Computed values

r2SCAN run on Zr₆TiV₃Ag₂ (Cmmm, orthorhombic) (remark: doubtful) finished: DOS near EF (about ±0.4 eV) = 0.844 states/eV per atom, spin polarization ratio near the Fermi energy = -24.88 %, highest spin magnetic moment among all atomic sites = 2.442 μB, E − E(I4mm ordering) = 3.080 meV/atom
RPA@PBEsol run on CrAl₄ (I4/m, tetragonal), ferromagnetic configuration (remark: doubtful: it includes the strain energy of another functional's geometry) finished: formation enthalpy = -0.07 eV atom⁻¹; vs expt.: CrAl4 (ε): formation enthalpy -85.9 kJ/mol
DD-r2SCANH run on MgGeN₂ (R3̄m, rhombohedral) finished: calculated electronic band gap = 4.43 eV; vs expt.: MgGeN2 (Pna21): band gap 4.28 eV (film, optical transmittance)
HSE06+BSE run on tetragonal CHN, at 2 gigapascals finished: binding energy Eb of the lowest-energy direct exciton = 3.568 eV, lowest dipole-allowed exciton energy = 5.589 eV, refractive index at 589 nm including excitonic effects = 1.709
r2SCAN run on Ba₂SnIn (Cm, monoclinic), -4.5% uniaxial deformation along [100] finished: DOS near EF (about ±0.2 eV) = 0.657 states/eV per atom, avg. Fermi velocity vF = 3.665 10⁵ m/s, strain energy Es = 11.18 meV/atom, longitudinal stress in uniaxial tension (+) or compression (−) = -1.616 GPa
r2SCAN run on Al₂TiN₃ (Cmmm, orthorhombic) finished: bulk modulus = 276 GPa
r2SCAN run on Na₆CrS₄ (P6₃mc, hexagonal), NM calculation finished: average volume per atom = 21.2 A^3/atom
MEAM (force field) run on Ni3Ti-type TiPt₃, +0.5% biaxial strain parallel to (101̄0) finished: strain energy Es = 0.860 meV/atom, mean in-plane stress (negative in compression) = 1.776 GPa
r2SCAN run on alpha-cristobalite GeO2 (P41212), +2.4% biaxial strain in the (100) plane, other dimensions held finished: electron effective mass m* = 0.46 m0
OFR2 run on TaNi3Ge2 (P63/mmc) (remark: doubtful: it includes the strain energy of another functional's geometry) finished: formation enthalpy = -0.31 eV atom⁻¹
r2SCAN run on MgAu₂Ga (P6₃/mmc, hexagonal) finished: formation enthalpy = -0.45 eV atom⁻¹
MACE-MPA-0 (machine-learned potential) run on Pt2NiAgCo8 (P2/m) finished: formation enthalpy = 0.08 eV atom⁻¹